We ran PBE on rhombohedral Li4GaBSb2 (R-3m) (m/n superlattice, m = 2, n = 2) and found that its density of states within about 0.4 eV of the Fermi level is 0.218 states/eV per atom.

We ran r2SCAN on rhombohedral BiFeO3 (R3c) (remark: not the ground state) and found that its density of states within about 0.4 eV of the Fermi level is 0.265 states/eV per atom, its spin polarisation near the Fermi level is -26.51 % and its largest spin moment on one atom is 4.002 μB. Measurements on it find an ordered moment of 4.11 μB (rhombohedrally distorted perovskite, single crystal, for Fe).

When trigonal ordered Ta0.5Nb0.5STe (P3m1) is calculated with LDA (remark: doubtful: the average over energy may be far from the value at the Fermi level itself, and can even change the other way), the density of states within about 0.4 eV of the Fermi level is 0.749 states/eV per atom.

We ran AM05 on Pd (remark: doubtful) and found that its density of states within about 0.4 eV of the Fermi level is 1.636 states/eV per atom.